Computed values

[r2SCAN] Ge2MgO9Ti2 (C2/c, No. 15): electronic permittivity by r2SCAN = 4.83
[r2SCAN] CHf3O4 (Cmcm, No. 63): electronic permittivity by r2SCAN = 5.35
[r2SCAN] Li2ZnBr4 (Pnma): electronic permittivity by r2SCAN = 2.97
[r2SCAN] orthorhombic-II HfO2: electronic permittivity by r2SCAN = 5.32 [experiment: HfO2 (phase not stated): electronic permittivity 4 (refractive index squared)]
[r2SCAN] CdI2-type Se2Sn: electronic permittivity by r2SCAN = 9.22 [experiment: electronic permittivity 9.4 (along c)]
[r2SCAN] ZnIn2SnP4 (I-42m): electronic permittivity by r2SCAN = 10.07
[r2SCAN] MgO6SiW (P312, No. 149): electronic permittivity by r2SCAN = 4.98
[r2SCAN] B2O6SrZr (R-3, No. 148): electronic permittivity by r2SCAN = 3.21
[r2SCAN] stibioclaudetite (AsO3Sb) (P2_1/c, No. 14): electronic permittivity by r2SCAN = 4.22
[r2SCAN] perovskite KO3Ta: electronic permittivity by r2SCAN = 4.90 [experiment: electronic permittivity 4.592]
[r2SCAN] InP3S12Sb2 (I-4, No. 82): electronic permittivity by r2SCAN = 6.86
[r2SCAN] NaS2 (I-42d, No. 122): electronic permittivity by r2SCAN = 4.39
[r2SCAN] O3Sn2Zn (Imm2, No. 44): electronic permittivity by r2SCAN = 5.61
[r2SCAN] GaLa3O6 (Cmc2_1, No. 36): electronic permittivity by r2SCAN = 4.02
[r2SCAN] Mg2NbO6Sc (R3, No. 146): electronic permittivity by r2SCAN = 4.20
[r2SCAN] O14Si4SrTa2 (Pc, No. 7): electronic permittivity by r2SCAN = 3.03
[r2SCAN] As8Be2Ga3InSn2 (P-4, No. 81): electronic permittivity by r2SCAN = 11.65
[r2SCAN] CaMg2P2 (Pnma, No. 62): electronic permittivity by r2SCAN = 7.29
[r2SCAN] NaTaO3 (R3c): electronic permittivity by r2SCAN = 4.60
[r2SCAN] BaCa2O3 (P-3m1, No. 164): electronic permittivity by r2SCAN = 3.77
[r2SCAN] HfN2Nb2O6Ti (P-1, No. 2): electronic permittivity by r2SCAN = 7.27
[r2SCAN] LiCdBSe3 (Cc): electronic permittivity by r2SCAN = 5.95
[r2SCAN] BeB2O4 (R-3): electronic permittivity by r2SCAN = 2.91
[r2SCAN] ordered BeTe0.25Se0.75 (P-43m, No. 215): electronic permittivity by r2SCAN = 5.94
[r2SCAN] CaO4Sc2 (Pnma, No. 62): electronic permittivity by r2SCAN = 4.21
[r2SCAN] Al4CuGaSe8 (P-42m, No. 111): electronic permittivity by r2SCAN = 6.22
[r2SCAN] As2S3 (C2/c, No. 15): electronic permittivity by r2SCAN = 6.03 [experiment: As2S3 (phase not stated): electronic permittivity 7.5]
[r2SCAN] AgGaSe4Zn2 (I-42m, No. 121): electronic permittivity by r2SCAN = 7.07
[r2SCAN] Ge2TeI2 (R-3m): electronic permittivity by r2SCAN = 13.57
[r2SCAN] Cs2PbCdBr3Cl3 (R3): electronic permittivity by r2SCAN = 3.59
[r2SCAN] ordered Ga0.5Al1.5O3 (R3, No. 146): electronic permittivity by r2SCAN = 3.28
[r2SCAN] AsCsGa2O9RbTa (P2_12_12_1, No. 19): electronic permittivity by r2SCAN = 2.87